| compound | symmetry | system | functional | remark | result | lab value |
|---|---|---|---|---|---|---|
| InGaAlN$_{3}$(11$\bar{2}$0) surface | P3m1 | film 8.2 angstroms in thickness | PBE+D3 | - | computed band gap 0.88 eV | - |
| Ru$_{11}$Rh | Amm2 | neutral Ru-site vacancy (site 8 of 8), 36-atom cell, Ru-rich growth conditions | PBEsol | - | formation energy 3.22 eV | - |
| Pd2GeSi | Pmc21 | - | LDA | doubtful | density of states within about 0.2 eV of the Fermi level 0.251 states/eV per atom | - |
| 2H-WS2 | P63/mmc | sheet, 2 layers | rev-vdW-DF2 | - | electron affinity 4.14 eV | WS2 (R3m): electron affinity = 3.62 eV (film, 1 layer, inverse photoemission with UPS) |
| Zr | Fm-3m | (111) surface, 7.7 Å film | r2SCAN | - | density of states within about 0.2 eV of the Fermi level 1.686 states/eV per atom | - |
| ordered Sn$_{0.5}$Ge$_{0.5}$ | Pmma | - | PBEsol | - | formation energy 0.06 eV/atom | - |
| NaSn$_{2}$As$_{2}$(11$\bar{2}$0) surface | R$\bar{3}$m | film 4.1 angstroms in thickness | PBE | - | surface energy 0.46 J/m2 | - |
| Hf$_{3}$S$_{4}$Se$_{2}$ | - | neutral antisite S on the Se sublattice (site 1 of 2) in a sheet, 27-atom simulation cell | PBE | - | height between the outermost atoms 3.086 Å; mean outward shift of the defect site's first shell of neighbours -0.013 Å; largest shift of a host atom 0.020 Å | - |
| ordered Sb$_{2}$Se$_{1.5}$Te$_{1.5}$ | Pm | - | PET-OMAD-S+D3(BJ) (machine-learned potential) | - | bulk modulus 36 GPa | - |
| ordered W$_{0.5}$Mo$_{0.5}$O$_{2}$ | Cm | isolated sheet, 2-layer | PBE+D3(BJ) | - | ionization energy 6.32 eV | - |
| ordered W$_{0.5}$Mo$_{0.5}$Se$_{2}$ | Pmmn | - | r²SCAN+D3(BJ) | - | computed band gap 1.02 eV | W0.5Mo0.5Se2 (monolayer, P63/mmc): optical gap = 1.57 eV (monolayer, 300 K, photoluminescence) |
| Hf$_{3}$CN$_{2}$(1 1 0) surface | I4/mmm | film 9.2 angstroms in thickness | PBE | - | work function 2.55 eV | - |
| MgScAlO4 | R3m | Ge substituting for Al, under +0.5% of biaxial strain in the (0001) plane (on the ordered crystal's own axes), 1 in 4 | PET-OMat-S (machine-learned potential) | - | substitution energy 5.01 eV | - |
| TaNiSi | F-43m | (110) surface, 9.9 Å film | PBEsol | - | work function 4.81 eV | - |
| SnCSi10 | C222 | - | PBEsol | - | energy of mixing from CSi5 and SnSi5 in the I-4m2 structure -31.54 meV/atom | - |
| TiIrO$_{4}$ | Cmmm | neutral O-site vacancy (next to 2 Ir and 1 Ti), 24-atom simulation cell | PBE | - | density of states within about 0.4 eV of the Fermi level 0.447 states/eV per atom | - |
| RhPd | P4/mmm | (110) surface, 11.5 Å film | PBEsol | - | density of states within about 0.2 eV of the Fermi level 1.860 states/eV per atom | - |
| TaVP$_{2}$(1 0 0) surface | Imm2 | film 4.9 angstroms in thickness | PBE | - | work function 4.64 eV | - |
| RuPtGeSi(1 0 0) surface | P2$_{1}$ | film 9.6 angstroms in thickness | PBE | - | work function 4.58 eV | - |
| SnGe$_{4}$Si | P3m1 | - | PBEsol | - | bulk modulus 65 GPa | - |
| 6R-tantalum diselenide | - | - | r2SCAN | - | density of states within about 0.2 eV of the Fermi level 0.570 states/eV per atom | - |
| Ge$_{2}$Sn | P$\bar{3}$m1 | - | LDA | - | density of states within about 0.2 eV of the Fermi level 0.109 states/eV per atom | - |
| NaNO2 | Imm2 | P substituting for O, 1 in 16 | r2SCAN | - | net spin moment of the cell 1 μB; largest spin moment on one atom 0.233 μB | - |
| HfZr3O8 | Pmm2 | F substituting for O (site 6 of 6), 6.25% F | PBE | - | lattice constant a 3.600 Å; lattice constant b 7.304 Å; lattice constant c 5.224 Å; mean distance from the doped site to its 2 nearest neighbours 2.197 Å; change in volume per atom 0.278 % | - |